Simulation summary

compound  symmetry  case  functional  remark  result  measured
SnHfO4  I41/amd  -  DFT-r2SCAN  -  ΔH_f -2.56 eV per atom  -
BaMgTe2  R-3m  -  DFT-HSE06  -  CBM effective mass 0.38 m_e  -
V2TaHfGe2  P4mm  -  PBEsol+DMFT  -  largest paramagnetic-state d-shell local moment at long times 0.134 μB; maximum equal-time d-shell moment 1.820 μB; mass enhancement m*/m 1.134  -
MoTiN2  P312  -  optB88-vdW  -  DOS within ~0.4 eV of E_F 0.357 states/eV per atom  -
Al3Au5CuZr3  Imm2  -  DFT-PBEsol  -  ΔH_f -0.55 eV per atom  -
InPdRuMg  F-43m  ε_biax = -0.8% in the (111) plane  DFT-PBEsol  -  computed bandgap energy 0.00 eV  -
LiLa2NbO6  P21/c  -0.5% biaxial strain in the (001) plane  HISS  -  computed bandgap energy 5.89 eV  -
YLiSSe  R3m  -  MACE-MPA-0 (machine-learned potential)  -  ΔH_f -1.78 eV per atom  -
CoRhYP2  I-4m2  -  SevenNet-0 (machine-learned potential)  not the ground state  C44 42.37 GPa; Poisson's ratio ν_H in the Hill approximation 0.362; longitudinal sound velocity v_l (polycrystalline) 5.576 km s⁻¹; speed of sound (shear waves, polycrystal) 2.593 km s⁻¹; Debye temperature (elastic) 353.8 K  -
AgYCaSrSe4  P2/m  ε_biax = +1.6% in the (001) plane  DFT-PBEsol  without LO-TO splitting  ω_max(Γ) 222 cm^-1  -
AlY3N4  R3m  -  DFT-r2SCAN  -  static dielectric constant 13.1  -
GaHf4GeC2  P-6m2  -  PET-OMat-S (machine-learned potential)  -  lowest zone-center optical phonon frequency (negative if imaginary) 54.18 cm^-1  -
magnesium gallium selenide (MgGa2Se4)  P-42m  -  HISS  -  computed bandgap energy 2.64 eV  MgGa2Se4 (defect chalcopyrite-like, tetragonal, I-4): band gap = 2.96 eV (powder, 300 K, UV-Vis-NIR diffuse reflectance)
NbVSe5  Pnma  -  vdW-DF2  doubtful: it includes the strain energy of another functional's geometry  ΔH_f -0.33 eV per atom  -
dimagnesium titanate (Mg2TiO4)  Imma  -  SevenNet-l3i5 (machine-learned potential)  -  lowest zone-center optical phonon frequency (negative if imaginary) 153.5 cm^-1  -
monoclinic germanium monoarsenide  C2/m  -  MS1  doubtful: it includes the strain energy of another functional's geometry  ΔH_f -0.04 eV per atom  -
stannic selenide (SnSe2)  I-42d  -  HSE12s  -  computed bandgap energy 2.23 eV  SnSe2 (CdI2 type (C6), P-3m1): band gap = 1.0 eV (indirect)
CuZr2Hf  P4/mmm  ε_biax = -0.8% in the (001) plane  rMS-RPBEl  -  DOS within ~0.2 eV of E_F 0.759 states/eV per atom; avg. Fermi velocity v_F 2.840 10⁵ m/s; strain energy 1.478 meV per atom; ⟨σ_∥⟩ (tension positive) -1.268 GPa  -
W2Se3Te  P3m1  (0001) plane strained biaxially by +3%, remaining dimensions unchanged  evGW0@r²SCAN  -  computed smallest valence-to-conduction band gap at the same k-point 1.225 eV  -
NbTiCN  P21/m  -  DFT-HSE06  -  DOS within ~0.2 eV of E_F 0.262 states/eV per atom  -
BiCa3BrCl2  P4/mmm  -  vdW-DF2  -  Debye temperature (elastic) 245.2 K  -
HfAg2  P6/mmm  on the lattice of HfCu2  DFT-PBEsol  -  ρλ figure of merit for basal-plane transport 12.67 10⁻¹⁶ Ω m²; product of resistivity and electron mean free path along the c direction 7.296 10⁻¹⁶ Ω m²  -
LiAgNb2O6  R3  -  HSE06+BSE  -  binding energy of the lowest zero-momentum exciton 0.520 eV; energy of the lowest optically active exciton 3.409 eV; index of refraction at 589 nm (excitons included) 2.364  -
gallium sesquiselenide (Ga2Se3)  Cmc21  -  vdW-DF3-opt1  -  ΔH_f -0.48 eV per atom  Ga2Se3 (phase not stated): formation enthalpy = -406 kJ/mol